First-principles data

Formula & Space group & Case & Functional & Remark & Result & measured \\
\hline
Sn2Ge3SiN8 & Pm & - & AM05 & - & computed E$_g$ 1.26 eV & - \\
AlAuNi$_2$Sb$_2$ & R3m & (11$\bar{2}$0) face, slab thickness = 8.3 Å & DFT (PBEsol) & doubtful & mean density of states in a window of roughly ±0.2 eV centred on E$_F$ 0.577 states/eV per atom & - \\
HgZnS2 & R3m & - & HSE06@PBE & - & computed direct band gap 1.275 eV & - \\
CTaTi & Imma & $\mathrm{Sc_{Ti}}$, 1 out of 8 & r2SCAN meta-GGA & - & ΔE$_{sub}$ 0.38 eV & - \\
As$_2$Pt & P$\bar{3}$m1 & (11$\bar{2}$0) face, slab thickness = 3.6 Å & DFT (PBE) & - & mean density of states in a window of roughly ±0.2 eV centred on E$_F$ 0.430 states/eV per atom & - \\
C$_2$Ge$_3$Si$_5$ & Cm & $\mathrm{B_{C}}$ (site 1 of 2), 1 out of 6 & optB88-vdW & - & mean density of states in a window of roughly ±0.4 eV centred on E$_F$ 0.136 states/eV per atom & - \\
GaZr$_2$ & I4/mcm & $\mathrm{Ge_{Ga}}$, Ge doping level: 25% & DFT (PBE) & - & mean density of states in a window of roughly ±0.4 eV centred on E$_F$ 0.903 states/eV per atom & - \\
GeNi$_2$SiTi$_2$ & Pmn2$_1$ & - & DFT (PBE) & doubtful: it includes the strain energy of another functional's geometry & E$_{form}$ -0.72 eV/atom & - \\
Ge$_3$PdPt$_3$Si & I4mm & - & PET-OMAD-S (machine-learned potential) & - & bulk elastic modulus 162 GPa & - \\
MnRbSb & P4/nmm & (100) face, slab thickness = 6.9 Å & DFT (PBEsol) & not the ground state & average nearest-neighbor distance 2.868 Å; slab thickness between the outermost nuclei 5.559 Å; min. internuclear distance 2.583 Å & - \\
Ge$_2$Si & Cmcm & (001) face, 16.4 Å film with H-terminated surfaces & DFT (PBE) & - & ionization potential (IP) 4.29 eV & - \\
As$_4$Ga$_5$P & R3m & - & DFT (PBEsol) & - & E$_{form}$ -0.33 eV/atom & - \\
C$_3$PbSi$_2$ & Imm2 & (100) face, slab thickness = 6.5 Å & PBE+D3 & - & ionization potential (IP) 5.05 eV & - \\
MoSe$_4$W & Pmmn & atomically thin sheet, 1 monolayer & DFT-LDA & - & computed E$_g$ 1.48 eV & Mo0.5W0.5Se2 (monolayer, P63/mmc): optical gap = 1.63 eV (monolayer, 12 K, photoluminescence) \\
LiNaO$_6$Ta$_2$ & R3 & $\mathrm{Hf_{Ta}}$ (site 2 of 2), 1 out of 8 & DFT (PBE) & - & highest spin moment of any atom 0.116 μB & - \\
Na3AsS4 & P-421c & (001) surface, 10.8 Å film & HSE06@PBE & - & computed E$_g$ 2.92 eV & - \\
PbSnSe2Te & - & sheet & DFT (PBE) & - & unit-cell parameter a 4.112 Å; out-of-plane distance between the outermost atoms 7.714 Å & - \\
CoF$_4$Mn & Cmm2 & neutral $\mathrm{Mn_{Co}}$, 24 atoms/cell & LAK & - & total spin magnetic moment of the cell 2 μB; highest spin moment of any atom 4.615 μB & - \\
PtInGa & F-43m & (110) surface, 8.7 Å film & DFT (PBEsol) & - & average nearest-neighbor distance 2.588 Å; slab thickness between the outermost nuclei 6.992 Å; min. internuclear distance 2.517 Å & - \\
half-Heusler MnNiSb & F$\bar{4}$3m & (110) face, slab thickness = 6.2 Å & DFT (PBEsol) & - & surface energy σ 1.44 J/m^2 & - \\
anti-Th3P4-type Bi$_3$La$_4$ & - & $\mathrm{Y_{La}}$, 1 out of 16 & DFT (PBE) & - & ΔE$_{sub}$ 0.34 eV & - \\
cubic F$_2$Sr & Fm$\bar{3}$m & (111) face, slab thickness = 6.8 Å & PBEsol+D3(BJ) & doubtful: it includes the strain energy of another functional's geometry & surface energy σ 0.59 J/m^2 & surface energy = 0.42 J/m² (single crystal, (111) face, cleavage) \\
Pb6SnGeI16 & - & sheet & DFT (PBEsol) & - & computed E$_g$ 2.04 eV & - \\
Ge$_2$IrPt & Pmn2$_1$ & (100) face, slab thickness = 7.4 Å & r2SCAN meta-GGA & - & average nearest-neighbor distance 2.435 Å; slab thickness between the outermost nuclei 5.735 Å; min. internuclear distance 2.408 Å & - \\